With LDA, we obtain for the TiVSi4(0 0 1) surface (C2/m) (21.2 Å thick film) a work function Φ of 4.5 eV. Calculations on the CrMn2Co(1 1 0) surface (P4/mmm) (6.0 Å thick film) with PBEsol+DMFT yield a largest screened d-shell local moment in the paramagnetic phase of 3.107 μ_B and an instantaneous d-shell moment (maximum over sites) of 3.391 μ_B. Calculations on a neutral Cd antisite on the Zn site (Cd_Zn) (next to 4 S) in Cd2Zn2S3Se (P3m1) (32-atom supercell, elemental reference states) with r²SCAN+D4 (remark: doubtful: it includes the strain energy of another functional's geometry) yield a formation enthalpy of 0.2 eV. Calculations on the SrBe2P2(1 0 0) surface (I4/mmm) (9.1 Å thick film) with r2SCAN yield a surface energy per unit area of 1.1 J/m². Calculations on TaMoN (Cm) with r2SCAN yield an average volume per atom of 13 Å^3/atom. In experiments on TaMoN (P4/nmm), the volume is 12.34 Å³/atom (diffraction). Calculations on the RuPS(1 0 0) surface (P2_1/c) (16.0 Å thick film) with HISS+SOC yield a calculated E_g (direct) of 1.263 eV. Calculations on Sn-site Al (Al_Sn) in L12 Pt3Sn (sublattice concentration 1/8) with PBEsol yield an average DOS within approximately ±0.4 eV of the Fermi level of 0.371 states/eV per atom. With PBEsol, we obtain for CeRh2B2C (I4/mmm) (remark: doubtful: the average over energy may be far from the value at the Fermi level itself, and can even change the other way) an average DOS within approximately ±0.2 eV of the Fermi level of 0.995 states/eV per atom. Calculations on Cr substituting for Fe in H4FeO2Br2 (C2/m) (1 in 5) with HSE06 (remark: doubtful) yield a calculated largest gap near E_F of 2.589 eV. Calculations on Co-site Mn (Mn_Co) (next to 6 Co, 2 Ni and 4 Ru) in RuCo2Ni (Pmm2) (sublattice concentration 1/16) with PBEsol (remark: doubtful) yield a length of lattice vector a of 2.522 Å, a lattice parameter b of 4.054 Å, a c-axis length of 4.387 Å, a mean distance between the dopant and its 12 nearest neighbours of 2.511 Å and a relative change in volume per atom of 0.104 %. Calculations on VSe (Cmcm) with HSE06 yield a calculated largest gap near E_F of 2.465 eV, a calculated highest occupied to lowest unoccupied eigenvalue gap of 2.465 eV and a max. atomic spin moment m_s of 2.613 μ_B. With HISS, we obtain for the (1 1 0) facet of linzhiite (iron disilicide) (7.6 Å thick film) a calculated band-gap energy of 0.0 eV. Experiment gives bulk FeSi2 (β, Cmce) a band gap of 0.85 eV (direct, approximate).